{"formula": "LaNi2AsO6", "sg": "P1", "xc": "r²SCAN+U+rVV10", "volume [A^3/atom]": 12.1}
{"formula": "InGa24Al7N32", "sg": "No. 1", "xc": "r²SCANh", "volume [A^3/atom]": 11.2}
{"formula": "Ta2Cu", "sg": "No. 140", "xc": "PBEsol", "volume [A^3/atom]": 15.6}
{"formula": "Cu32Cd15PdO64", "sg": "No. 1", "xc": "r²SCAN+U", "volume [A^3/atom]": 10.6}
{"formula": "Sc5C2Br9", "sg": "P-1", "xc": "r2SCAN", "volume [A^3/atom]": 26.5}
{"formula": "Tb4ZnSe3", "sg": "I4/mmm", "xc": "r2SCAN", "volume [A^3/atom]": 24.3}
{"formula": "Y4CuS3", "sg": "No. 166", "xc": "r2SCAN", "volume [A^3/atom]": 21.7}
{"formula": "Sc8ZrSi2N6", "sg": "No. 148", "xc": "r2SCAN", "volume [A^3/atom]": 14.5}
{"formula": "Sr6CaZr(BO3)6", "sg": "No. 148", "xc": "r2SCAN", "volume [A^3/atom]": 12.8}
{"formula": "NbMo2B4", "sg": "No. 71", "xc": "r2SCAN", "volume [A^3/atom]": 9.8}
{"formula": "Sc6RuTe2", "sg": "No. 38", "case": "non-spin-polarized", "xc": "r2SCAN", "volume [A^3/atom]": 22.2}
{"formula": "cubic perovskite BaBiO3", "measured": "BaBiO3 (C2/m): volume = 16.35 Å³/atom (diffraction)", "xc": "r2SCAN", "volume [A^3/atom]": 16.7}
{"formula": "MgBeSe2", "sg": "I-42d", "xc": "r2SCAN", "volume [A^3/atom]": 21.3}
{"formula": "KCd(OCN)3", "sg": "No. 62", "xc": "r²SCAN+rVV10", "volume [A^3/atom]": 14.9}
{"formula": "AlSiCN", "sg": "No. 31", "xc": "r2SCAN", "volume [A^3/atom]": 10.4}
{"formula": "Sc20Ti20BN30", "sg": "Cm", "case": "no spin", "xc": "r2SCAN", "volume [A^3/atom]": 11.9}
{"formula": "MgSc16Ge7Se32", "sg": "No. 215", "xc": "HSEsol", "volume [A^3/atom]": 25.0}
{"formula": "LuCuIn", "sg": "No. 189", "xc": "r2SCAN", "volume [A^3/atom]": 19.8}
{"formula": "Pd3HgPbSe2", "sg": "No. 166", "xc": "r2SCAN", "volume [A^3/atom]": 20.9}
{"formula": "Ir3Si", "sg": "No. 63", "xc": "r2SCAN", "volume [A^3/atom]": 14.0}
{"formula": "half-Heusler ZrRuSb", "xc": "r2SCAN", "volume [A^3/atom]": 21.0}
{"formula": "Mn3SiC", "sg": "No. 166", "xc": "r2SCAN", "volume [A^3/atom]": 12.1}
{"formula": "YSBr", "sg": "No. 59", "xc": "optB86b-vdW", "volume [A^3/atom]": 28.9}
{"formula": "HoRh", "sg": "Pm-3m", "measured": "volume = 19.26 Å³/atom (diffraction)", "xc": "r2SCAN", "volume [A^3/atom]": 19.4}
{"formula": "Ca2Sc2O5", "sg": "C2/m", "xc": "r2SCAN", "volume [A^3/atom]": 12.9}
{"formula": "V6Cr3Mn", "sg": "No. 11", "case": "non-spin-polarized", "xc": "r2SCAN", "volume [A^3/atom]": 12.2}
{"formula": "Zr2Ta3Si4", "sg": "P21/c", "xc": "r2SCAN", "volume [A^3/atom]": 16.5}
{"formula": "Co2SbO6", "sg": "No. 162", "xc": "r²SCAN+rVV10", "volume [A^3/atom]": 9.3}
{"formula": "BiSn16(BF4)7F28", "sg": "No. 8", "case": "non-spin-polarized", "xc": "r²SCAN+rVV10", "volume [A^3/atom]": 15.4}
{"formula": "Co2Al3", "sg": "I4/mmm", "xc": "r2SCAN", "volume [A^3/atom]": 12.2}
{"formula": "Nb2NiS5", "sg": "No. 63", "xc": "r²SCAN+rVV10", "volume [A^3/atom]": 19.7}
{"formula": "LaCoAl4", "sg": "No. 51", "measured": "volume = 18.40 Å³/atom (diffraction)", "xc": "r2SCAN", "volume [A^3/atom]": 18.1}